Computed values

optB88-vdW gives BaPtAu4 [Cmmm] (at 1 GPa) a theoretical band gap of 0.00 eV. r2SCAN predicts that Ti6PdSb [Pm-3] has a lattice constant a of 5.120 Å, a density of 6.375 g/cm³ and a mean distance to the nearest neighbour of 2.568 Å. SCAN predicts that PdC2 [Pa-3] has a density of states within about 0.4 eV of the Fermi level of 0.311 states/eV per atom. PBEsol gives Ge₈S₃SeTe₄ [R3̄m, #166] a bulk modulus of 62 GPa. r2SCAN+D3(BJ) gives LiSe₈ [C2/m, #12] a volume of 25.3 Å³ per atom. PBEsol gives Au2AgIn2Sn [P-4m2] (-0.75% biaxial strain in the (001) plane) a volume of 22.6 Å³ per atom. OFR2 gives MoNi₅ [Cmmm, #65] a volume of 11.1 Å³ per atom. BLYP gives NaScCdCl₆ [P3, #143] (remark: without LO-TO splitting) a highest zone-center phonon frequency of 281 cm⁻¹. mBEEF gives Ti₃Ir₂Pt [P4/mmm, #123] (biaxial ε∥ = +2.4%, (001) plane) a volume of 15.0 Å³ per atom. PET-MAD-S 1.6 (machine-learned potential) gives Zr₆Ti₄MgAg [I4/mmm, #139] (remark: doubtful: it relaxed to a cell whose proportions differ from the given one's by over 8%) a shear modulus (Hill average) of 21.99 GPa, a Young's modulus (Hill average) of 60.28 GPa, an elastic constant C11 of 86.11 GPa, an elastic constant C12 of 74.51 GPa, an elastic constant C13 of 71.18 GPa and an elastic constant C33 of 91.34 GPa. PBEsol gives K2CdCl4 [C2/m] (remark: doubtful) a hole mass (harmonic mean over directions) of 1.392 m_e. vdW-DF3-opt2 predicts that InAl₅N₄As₂ [R3, #146] has a hole mass (harmonic mean over directions) of 0.616 m_e. PET-MAD-S 1.6 (machine-learned potential) gives ScIn2N3 [P3m1] a shear modulus (Hill average) of 51.16 GPa, a Young's modulus (Hill average) of 136.3 GPa, an elastic constant C11 of 225.2 GPa, an elastic constant C12 of 100.9 GPa, an elastic constant C13 of 80.83 GPa and an elastic constant C33 of 242.3 GPa. HSE03 gives L10 NiFe (biaxial ε∥ = +1%, (110) plane) a net magnetic moment of 2.06 μB per atom. Measurements on unstrained Fe0.5Ni0.5 (alloy, Fm-3m) find a saturation moment per atom of 1.69 μB (experimental value quoted from Swartzendruber et al.). AM05 gives NaLuS₂ [R3̄m, #166] (biaxial ε∥ = -1.5%, (0001) plane) a theoretical smallest direct gap of 2.978 eV. HSE06 gives hcp Au [P6₃/mmc, #194] (relaxed from hcp) a theoretical band gap of 0.00 eV. When Au (phase not stated) is measured, the band gap is 0 eV (a metal, no gap). PBEsol+DMFT predicts that Nb₂Mn₃Sn [R3̄m, #166] (constrained to the Nb₂Mn₃Ge lattice) has a theoretical band gap of 0.00 eV. PBEsol predicts that Zr3HfCN3 [P4mm] has a bulk modulus of 264 GPa. PET-MAD-S 1.6 (machine-learned potential) predicts that MgAg₂SiS₄ [I4̄, #82] has a volume of 21.7 Å³ per atom. PBEsol+D3 predicts that KSnFI₂ [P2₁/m, #11] (biaxial ε∥ = -1.5%, (001) plane) has a theoretical smallest direct gap of 2.617 eV. r2SCAN predicts that tetragonal BaWO₄ (P = 4.5 GPa) has a theoretical band gap of 5.23 eV. HSE06 gives Sr2MgPbS4 [P2/m] a theoretical band gap of 2.86 eV. PBEsol gives ordered Ge₁.₅Si₁.₅C [Pmm2, #25] a lowest optical phonon at the zone centre (negative if imaginary) of 81.63 cm⁻¹. rVV10 gives ZrPtS₃Te [P3m1, #156] (+1% biaxial strain parallel to (0001), zero out-of-plane strain) a lowest optical phonon at the zone centre (negative if imaginary) of 26.79 cm⁻¹. r2SCAN gives Ag₃Ga [Pm3̄m, #221] an electron-phonon coupling constant λ of 0.530 and an electrons' mean free path at 300 K of 10.10 nm. DD-r2SCANH gives Rb2ThPbS4 [P2/m] a theoretical band gap of 3.25 eV. SCAN0 predicts that K₂S₂O₅ [P2₁/m, #11] (-2.25% biaxial strain parallel to (001), zero out-of-plane strain) has a theoretical smallest direct gap of 5.997 eV. HSE06 predicts that YPtNi [Imma, #74] (remark: without LO-TO splitting) has a highest zone-center phonon frequency of 262 cm⁻¹. r2SCAN predicts that ScIn₅N₆ [P4̄m2, #115] has a mean electron effective mass of 0.09 electron masses. PBE0 predicts that stannite Cu₂CdGeSe₄ [I4̄2m, #121] has a theoretical smallest direct gap of 1.469 eV. In experiments on it, the band gap is 1.29 eV (300 K). PET-OMat-S+D3(BJ) (machine-learned potential) predicts that HfZrSn₂S₈ [Cm, #8] has a bulk modulus of 39 GPa. SOGGA predicts that Sr₂LaFe₂RuO₉ [P3̄m1, #164] has a theoretical band gap of 0.00 eV.